β-LiRhO2 | r²SCAN | volume: 9.5 Å³ per atom
InGaSTe (P3m1) | rVV10 | volume: 29.4 Å³ per atom
IrGa2 (Fm-3m) | PET-OMAD-S (machine-learned potential) | bulk modulus: 138 GPa
LaLuY2O6 (Pm), under uniaxial strain of -1% in the [100] direction | HSE06 | calculated smallest direct gap: 5.522 eV
La2Ag2SiZn (P3m1) | optB88-vdW (remark: doubtful: it includes the strain energy of another functional's geometry) | formation energy: -0.40 eV per atom
YHfInAl (P4mm) | r²SCAN+D3(BJ)-ATM (remark: doubtful) | mean Fermi velocity: 3.516 10⁵ m/s
SrCdO2 (Pnma) | rMGGAC (remark: doubtful) | hole mass (harmonic mean over directions): 1.508 m_e
InGaAl4N3P3 (Cm), +1.5% uniaxial strain along [100] | r²SCAN (remark: without LO-TO splitting) | highest zone-center phonon frequency: 697 cm⁻¹
cubic CaGeO3 perovskite (Pm-3m) | OFR2 | volume: 10.5 Å³ per atom [lab value: CaGeO3 (Pnma): volume 10.32 Å³/atom (diffraction)]
Ca3TaN3 (Cmcm) | PBEsol | calculated band gap: 0.68 eV
Al4Sn2TeS (I-4) | PET-MAD-S 1.6 (machine-learned potential) | bulk modulus: 48 GPa
SrMgZn (P4/nmm) | r²SCAN | density of states within about 0.2 eV of the Fermi level: 0.647 states/eV per atom
SrZrBi2O8 (C2/m) | r²SCAN | density: 6.928 g/cm³ | mean distance to the nearest neighbour: 2.125 Å | lattice constant a: 7.332 Å | lattice constant b: 6.959 Å | lattice constant c: 6.809 Å | β of the conventional cell: 90.01 °
BaAg2SiTeS2Se (Cm) | BLYP (remark: doubtful: this method may have relaxed the cell to another structure than the given one) | volume: 29.5 Å³ per atom
CsK2Co3Se6 (C2/m) | PET-OMat-S (machine-learned potential) | volume: 22.7 Å³ per atom
Ta3Fe3Ni3Al2Ga (Imm2) | PBEsol | net magnetic moment: 0.29 μB per atom
CdGaSbS (R3m), -2.4% biaxial (11-20) strain at constant perpendicular cell length | HSE06 | calculated band gap: 0.96 eV
CuAgGa2S2Se2 (P1) | PBEsol | formation energy: -0.49 eV per atom
Rb2GaH5 (I4mm), fixed Rb2AuH5 cell | r²SCAN | static dielectric constant: 7.0
WO3 (Pbcm), -0.75% uniaxial strain along [100] | HSE06 | calculated smallest direct gap: 2.755 eV [lab value: unstrained WO3 (P21/c): smallest direct gap 3.5 eV (direct optical gap, photoelectrochemical)]
phase III nitrate of potash | PBEsol | lowest optical phonon at the zone centre (negative if imaginary): 85.82 cm⁻¹
molybdenum dinitride (MoN2) (P-6m2), +2.25% biaxial (0001) strain at constant perpendicular cell length | MACE-MPA-0+D3(BJ) (machine-learned potential) | energy relative to the unstrained cell: 12.41 meV/atom | mean in-plane stress, positive in tension: 8.228 GPa
Mg3HgZn2Te6 (P3m1) | DD-r²SCANH | calculated smallest direct gap: 1.894 eV
NbNiAl (F-43m) | PBEsol | longitudinal speed of sound in a polycrystal: 6.605 km/s | transverse speed of sound in a polycrystal: 3.669 km/s | elastic Debye temperature: 487.1 K
MgYPd2 (P4/mmm) | HSEsol (remark: without LO-TO splitting) | highest zone-center phonon frequency: 281 cm⁻¹
Cd2HgS2Te (P3m1) | HSE06 | calculated smallest direct gap: 0.312 eV
BaCaTiSnO6 (F-43m) | PBEsol (remark: doubtful) | hole mass (harmonic mean over directions): 1.096 m_e
TiO2 (Fd-3m) | PBEsol (remark: without LO-TO splitting) | highest zone-center phonon frequency: 636 cm⁻¹ [lab value: TiO2 (rutile, P42/mnm): highest zone-centre phonon 826 cm⁻¹ (B2g, highest Raman-active mode)]
CdBe3Te4 (Pmm2) | HSE06 (remark: without LO-TO splitting) | highest zone-center phonon frequency: 507 cm⁻¹
Ga4Al3P3Sb4 (R3m) | PET-OMAD-S (machine-learned potential) (remark: without LO-TO splitting) | highest zone-center phonon frequency: 416 cm⁻¹
Al4P2AsSb (P-42m) | PET-OMAD-S (machine-learned potential) | elastic constant C44: 46.16 GPa | Poisson's ratio (Hill average): 0.280 | Vickers hardness (empirical estimate): 5.415 GPa | longitudinal speed of sound in a polycrystal: 5.957 km/s | transverse speed of sound in a polycrystal: 3.294 km/s | elastic Debye temperature: 384.1 K
AgSb3 (P4/mmm) | r²SCAN | volume: 25.3 Å³ per atom